Calculated properties

| compound | symmetry | system | theory | remark | result | measured |
|---|---|---|---|---|---|---|
| rhombohedral BaNiCu2 | R-3m | - | HSE06 | - | bulk modulus 54 GPa | - |
| orthorhombic ZrCuAl | Imma | using the TiCuAl cell parameters | r²SCAN | - | mean distance to the nearest neighbour 2.605 Å; mean distance from the Zr site to its 16 nearest neighbours 2.947 Å | - |
| tetragonal TiCoNi2 | P4/mmm | under biaxial strain of +2% in the (001) plane | SevenNet-l3i5 (machine-learned potential) | - | energy relative to the unstrained cell 6.992 meV/atom; mean in-plane stress, positive in tension 4.617 GPa | - |
| CaCrCoC2 | I-4m2 | spins parallel | r²SCAN | doubtful | volume 12 Å³ per atom | - |
| MgZr3N | Pm-3m | - | SCAN | - | formation energy -0.8 eV per atom | - |
| K4AuI2Cl | Cmmm | - | HSE06 | - | density 3.225 g/cm³; mean distance to the nearest neighbour 3.402 Å | - |
| orthorhombic Zn5MnPt6 | Immm | - | PBEsol+DMFT | not the ground state | largest lasting moment of a d shell in the paramagnet 3.916 μB; largest instantaneous moment of a d shell 4.015 μB | - |
| cubic LaCuO3 | Pm-3m | under 4 GPa | PBEsol+SOC | - | calculated band gap 0.0 eV | - |
| tetragonal RaCrS2 | P4/nmm | AFM stacking of FM (100) layers | HSE06 | - | calculated band gap 1.8 eV | - |
| tetragonal TiFe3Al2 | P4/mmm | - | r²SCAN | doubtful | formation energy -0.2 eV per atom | - |
| MgSn4S2Te3 | I4/mmm | - | HSE06 | - | calculated band gap 0.3 eV | - |
| cubic UV2 | Fd-3m | ε_[001] = +3%, uniaxial | r²SCAN | without LO-TO splitting | highest zone-center phonon frequency 322 cm⁻¹ | - |
| wolframite-type MnMoO4 | - | using the MgMoO4 cell parameters | r²SCAN | - | net magnetic moment 0.8 μB per atom | - |
| monoclinic Ag4HgGe2Te7 | Cc | - | MACE-MPA-0+D3(BJ) (machine-learned potential) | - | volume 31 Å³ per atom | - |
| monoclinic ThZrTiO6 | Cm | [100] axis strained by +1.6%, remaining dimensions unchanged | r²SCAN | - | calculated smallest direct gap 3.779 eV | - |
| hexagonal HfPdGa | P-62m | - | HSE06 | - | volume 17 Å³ per atom | HfPdGa (P-62c): volume 16.99 Å³/atom (293 K, diffraction) |
| triclinic La2PdAuAg4 | P1 | P1-ordered, unlike-pair fraction 67% | r²SCAN | - | density 9.760 g/cm³; mean distance to the nearest neighbour 2.903 Å; lattice constant a 8.047 Å; lattice constant b 8.071 Å; lattice constant c 9.256 Å | - |
| rhombohedral SnSe2 | R-3m | - | HSE06 | - | calculated band gap 1.2 eV | SnSe2 (phase not stated): band gap 1.0 eV (single crystal, indirect, forbidden transitions, optical absorption) |
| pyrite-type PtO2 | - | under biaxial strain of -1.2% in the (111) plane | r²SCAN | - | volume 10 Å³ per atom | - |
| tetragonal NpOs2Si2 | I4/mmm | - | PBEsol | - | net magnetic moment 0.6 μB per atom | - |
| CdSnBr6 | P-3 | - | MACE-MPA-0 (machine-learned potential) | - | volume 35 Å³ per atom | - |
| tetragonal SrBaSb | I4/mmm | - | HSE06 | - | calculated band gap 0.0 eV | - |
| orthorhombic Sr2TaNbO7 | Amm2 | - | HSE06 | - | calculated band gap 4.1 eV | - |
| orthorhombic SnTiVN4 | Cmc21 | - | HSE06 | - | calculated band gap 0.0 eV | - |